Calculated properties

According to PBEsol, Mg3Zn4O7 [R3m] (R3m order with 29% unlike pairs) has a V/N of 11.9 Å^3/atom.
At the RPBE level, BaMgF2Br2 [Cm] shows a V/N of 26.1 Å^3/atom.
At the GFN1-xTB (tight binding) level, TaSi4C5 [R3m] shows a V/N of 11.8 Å^3/atom.
At the MACE-MPA-0 (machine-learned potential) level, BaSnZr2O6 [Pmm2] (-2.4% biaxial strain in the (010) plane) shows a V/N of 14.9 Å^3/atom.
At the PBE level, Ca2Zn3O5 [Immm] shows a V/N of 12.4 Å^3/atom.
According to PET-MAD-S 1.6 (machine-learned potential), Sn4Ge3C [P-43m] has a V/N of 25.1 Å^3/atom.
According to SevenNet-0 (machine-learned potential), VWSi4 [C2/m] (+1% uniaxial strain along [010]) has a V/N of 13.3 Å^3/atom.
According to PBE, Zn2SnGeO6 [R3] (+0.75% biaxial strain in the (0001) plane) has a V/N of 11.2 Å^3/atom.
According to r2SCAN+rVV10, WMoS2Te2 [P-6m2] has a V/N of 21.6 Å^3/atom.
At the r²SCAN level, Sr4SbNbS8 [C2/m] shows a V/N of 26.2 Å^3/atom.
At the PBEsol level, CaPd2As2 [I4/mmm] shows a V/N of 18.6 Å^3/atom.
At the PET-OMat-S (machine-learned potential) level, γ-TiCu [P4/nmm] (+0.75% biaxial strain in the (110) plane) shows a V/N of 14.5 Å^3/atom. Measurements on unstrained TiCu (P4/nmm) find a volume of 14.22 Å³/atom (diffraction).
According to LDA, Zr3GeO8 [P4/mmm] has a V/N of 10.2 Å^3/atom. Measurements on Zr3GeO8 (I-42m) find a volume of 10.91 Å³/atom (diffraction).
According to rev-vdW-DF2, MgZnO2 [P3m1] (+1.2% uniaxial strain along [0001]) has a V/N of 12.4 Å^3/atom.
According to PBE+D3(BJ), InAlBi2 [F-43m] has a V/N of 35.6 Å^3/atom.
According to LDA, IrCo3Si8 [R-3m] (at 4 GPa) has a V/N of 12.7 Å^3/atom.
According to PET-OMat-S (machine-learned potential), 4H-SiC (-1.5% biaxial strain in the (0001) plane) has a V/N of 10.2 Å^3/atom. As measured, unstrained SiC (R3m) has a volume of 10.35 Å³/atom (diffraction).
At the PBEsol level, Ir3NiSi8 [R-3m] shows a V/N of 14.7 Å^3/atom.
According to PBE+D3(BJ), Rb2Li2TeSe3 [P3m1] (at 0.5 GPa) has a V/N of 30.2 Å^3/atom.
At the PBEsol level, KLaTi2O6 [Amm2] shows a V/N of 11.8 Å^3/atom.
According to PBE, LiZr2NiIn [Cmmm] (-1% biaxial strain in the (001) plane) has a V/N of 18.3 Å^3/atom.
According to rVV10, TaWMoS6 [P3m1] (-0.75% biaxial strain in the (0001) plane) has a V/N of 18.7 Å^3/atom.
According to PBEsol, ZrTi2N3 [P-3m1] (at 2.5 GPa) has a V/N of 10.0 Å^3/atom.
At the PBE level, CsGaS2-mC16 [C2/c] (+1% uniaxial strain along [010]) shows a V/N of 33.3 Å^3/atom. Measurements on unstrained CsGaS2 (C2/c) find a volume of 30.83 Å³/atom (diffraction).
At the rev-vdW-DF2 level, zabuyelite (Li2CO3) shows a V/N of 10.0 Å^3/atom. In the lab, Li2CO3 (C2/c) shows a volume of 9.74 Å³/atom (diffraction).
According to PBEsol, Cu6Hg3As4S12 [R3] (-1% uniaxial strain along [0001]) has a V/N of 19.8 Å^3/atom. In experiments on unstrained Cu6Hg3As4S12 (R3), the volume is 20.31 Å³/atom (diffraction).
At the LDA level, Sc2GaN3 [P-3m1] shows a V/N of 10.4 Å^3/atom.
At the GFN1-xTB (tight binding) level, In2PAs [P3m1] (-1% uniaxial strain along [0001]) shows a V/N of 27.2 Å^3/atom.
At the PW91 level, Na4BaN2 [I41/amd] (at 4 GPa) shows a V/N of 20.3 Å^3/atom.
At the PBEsol level, Ge2BiSbTeSe4 [Cm] (-3.6% biaxial strain in the (100) plane) shows a V/N of 25.6 Å^3/atom.
At the PET-OMAD-S (machine-learned potential) level, Sc2AlN3 [C2/m] shows a V/N of 10.3 Å^3/atom.
At the PBEsol level, GaAlP2 [P3m1] shows a V/N of 20.3 Å^3/atom.